Within PW91, CuPt-ordered CuGaS2 (remark: doubtful: it includes the strain energy of another functional's geometry) is found to have an energy of formation of -0.42 eV/atom.

Within RPBE, hexagonal Mo2N (P6_3/mmc) (remark: doubtful: it includes the strain energy of another functional's geometry) is found to have an energy of formation of -0.30 eV/atom. In experiments on Mo2N (phase not stated), the formation enthalpy is -19.5 kcal/mol (298 K).

Within PBEsol0, triclinic In2Ga4ScAlSe12 (P1) is found to have a calculated band gap of 1.91 eV.

Within PBE0@PBE, monoclinic GaAl2B3N6 (Cm) (uniaxial strain ∥ [010]: +1.5%) is found to have a calculated smallest direct gap of 4.162 eV.

orthorhombic NiFe (Fmmm) was studied in PBEsol, where its volume equals 10.8 Å³/atom. As measured, NiFe (P4/mmm) has a volume of 11.49 Å³/atom (diffraction).

monoclinic Sc2GaN3 (C2/m) (uniaxial strain ∥ [100]: -1%) was studied in PET-MAD-S 1.6 (machine-learned potential), where its energy relative to the unstrained cell equals 1.298 meV/atom and its uniaxial stress, positive in tension equals -3.886 GPa.

A freestanding sheet of ordered Sc2Te1.5Se1.5 was studied in WC, where its ionization energy equals 5.53 eV.

Within PBE, monoclinic Ga3ScO6 (Cm) (-1.2% (001) biaxial strain) is found to have an energy relative to the unstrained cell of 2.818 meV/atom and a mean in-plane stress, positive in tension of -3.359 GPa.

Within PET-OMAD-S (machine-learned potential), L12 Pt3Sn (Pm-3m) (remark: without LO-TO splitting) is found to have a top optical phonon of 171 cm-1.

D023 TiAl3 was studied in PET-OMat-S (machine-learned potential), where its bulk modulus equals 100 GPa. Experiment gives TiAl3 (tI8, I4/mmm) a bulk modulus of 105.6 GPa (polycrystal, average of single-crystal constants).

Within LDA, tetragonal RuCoSi2 (P4/mmm) (under 12 GPa) is found to have a density of states within about 0.2 eV of the Fermi level of 0.434 states/eV per atom.

Within GFN1-xTB (tight binding), a freestanding sheet of ZrPtS4 (in-plane uniaxial ε = -2%, ⊥ shortest lattice translation) is found to have a lowest optical phonon at the zone centre (negative if imaginary) of -40.31 cm⁻¹.

tetragonal CoNi6Cu (P4/mmm) (uniaxial strain ∥ [001]: +1.6%) was studied in PBEsol (remark: doubtful), where its uniaxial stress, positive in tension equals 2.970 GPa.

orthorhombic Na3ScAs2 (Cmmm) was studied in PBEsol (remark: without LO-TO splitting), where its top optical phonon equals 244 cm-1.

Within SevenNet-l3i5 (machine-learned potential), rhombohedral TiHfCSi (R3m) is found to have a bulk modulus of 169 GPa.

Within revPBE, Rb4VS4 (P-43m) (+2% biaxial strain in the (110) plane) is found to have a density of states within about 0.2 eV of the Fermi level of 0.590 states/eV per atom, a spin polarisation near the Fermi level of 100 % and a largest spin moment on one atom of 0.951 μB.